{"formula": "HfSnSe4", "case": "sheet, on the lattice of HfSnS4", "xc": "r2SCAN", "remark": "without LO-TO splitting", "highest zone-center phonon [cm-1]": 260}
{"formula": "HfN2Si", "sg": "No. 187", "xc": "PET-OMat-S (machine-learned potential)", "remark": "without LO-TO splitting", "highest zone-center phonon [cm-1]": 539}
{"formula": "AgCu2Cl3", "sg": "I-4m2", "xc": "GFN1-xTB (tight binding)", "remark": "without LO-TO splitting", "highest zone-center phonon [cm-1]": 243}
{"formula": "ordered W0.5Mo0.5SSe", "sg": "No. 187", "case": "+2% [1-100] uniaxial strain", "xc": "r2SCAN+rVV10", "remark": "without LO-TO splitting", "highest zone-center phonon [cm-1]": 424}
{"formula": "KZnP", "sg": "P63/mmc", "case": "+2% biaxial strain in the (0001) plane", "xc": "PET-OMat-S+D3(BJ) (machine-learned potential)", "remark": "without LO-TO splitting", "highest zone-center phonon [cm-1]": 294}
{"formula": "KO3RbSn2", "sg": "No. 166", "case": "+0.8% equibiaxial strain in (0001)", "xc": "LDA", "remark": "without LO-TO splitting", "highest zone-center phonon [cm-1]": 706}
{"formula": "ordered Rb0.6Na0.4Br", "sg": "No. 139", "xc": "PBE", "remark": "without LO-TO splitting", "highest zone-center phonon [cm-1]": 146}
{"formula": "cubic CsF3Pb", "xc": "WC", "remark": "without LO-TO splitting", "highest zone-center phonon [cm-1]": 205}
{"formula": "rock-salt SeYb", "xc": "PBEsol", "remark": "without LO-TO splitting", "highest zone-center phonon [cm-1]": 137}
{"formula": "WC-type NbN", "sg": "P-6m2", "case": "-0.8% biaxial strain in the (10-10) plane", "xc": "PBE", "remark": "without LO-TO splitting", "highest zone-center phonon [cm-1]": 539}
{"formula": "ordered Sc0.5In0.5N", "sg": "No. 156", "xc": "PET-MAD-S 1.6 (machine-learned potential)", "remark": "without LO-TO splitting", "highest zone-center phonon [cm-1]": 556}
{"formula": "O3Sc2", "sg": "No. 167", "case": "-1% [1-100] uniaxial strain", "xc": "rigid-ion Morse (force field)", "remark": "without LO-TO splitting", "highest zone-center phonon [cm-1]": 760, "experimental value": "unstrained O3Sc2 (Ia-3): highest zone-centre phonon = 669 cm⁻¹ (powder, Raman)"}